DFT results

hexagonal cesium protactinium selenide CsPaSe₃ in P6₃/mmc, #194 was studied in DFT-HSE06, where its calculated band gap equals 1.42 eV.
triclinic radium nickel fluoride Ra₅Ni₅F₂₉ in P1, #1 was studied in r²SCAN+U, where its density equals 5.85 g/cm³ and its energy above competing phases equals 18 meV/atom.
Within DFT-PBE, hexagonal As₂B₂Ta₃ in P6̄m2, #187 is found to have a net moment of 0.00 μB per atom.
BaAgCuTe2 in P3m1 was studied in DFT-HSE06, where its calculated band gap equals 1.77 eV.
Within r²SCAN, from the Fermi surface, monoclinic mercury telluride Hg₉Te in P2₁, #4 is found to have a mean plasma frequency of 2.33 eV.
ScTa4C3F in P-3m1 was studied in r²SCAN+D4, where its net moment equals 0.00 μB per atom.
Measurements on Na3Bi (6-layer polytype, P63/mmc) find a band gap of 0.07 eV (film, 3 layers, 4.5 K, scanning tunnelling spectroscopy). Within DFT-HSE06, hexagonal Na3Bi in P63/mmc is found to have a calculated band gap of 0.22 eV.
Within DFT-HSE06, tetragonal silver rhenium oxide AgReO₄ in I4₁/a, #88 is found to have a calculated band gap of 3.41 eV.
Within r²SCAN+rVV10, orthorhombic cesium palladium antimonide Cs₃PdSb in Cmcm, #63 is found to have a net moment of 0.07 μB per atom.
In experiments on ZrMo2 (Fd-3m), the formation enthalpy is -17.4 kJ/mol (powder, high-temperature direct synthesis calorimetry). C15 ZrMo2 in Fd-3m was studied in DFT-PBE, where its energy of formation equals -0.14 eV per atom.
When As2O3 (P21/c) is measured, the volume is 15.30 Å³/atom (diffraction). Within r²SCAN+D4, monoclinic As₂O₃ in Pc, #7 is found to have a volume of 17.5 Å³ per atom.
Within DFT-r2SCAN, cubic potassium beryllium hydride KBeH₃ in Pm3̄m, #221 is found to have an energy of formation of -0.04 eV per atom.
monoclinic AlB₃O₆ in P2₁, #4 was studied in DFT-HSE06, where its calculated least direct gap equals 8.58 eV.
Within optB86b-vdW, orthorhombic Cs₅STe₂Tl in Amm2, #38 is found to have an energy of formation of -0.99 eV per atom.
Within DFT-PBE, sulvanite-type Cu₃NbTe₄ in P4̄3m, #215 is found to have an energy of formation of -0.29 eV per atom.
CoRh in P4/mmm was studied in DFT-r2SCAN, where its energy of formation equals 0.02 eV per atom.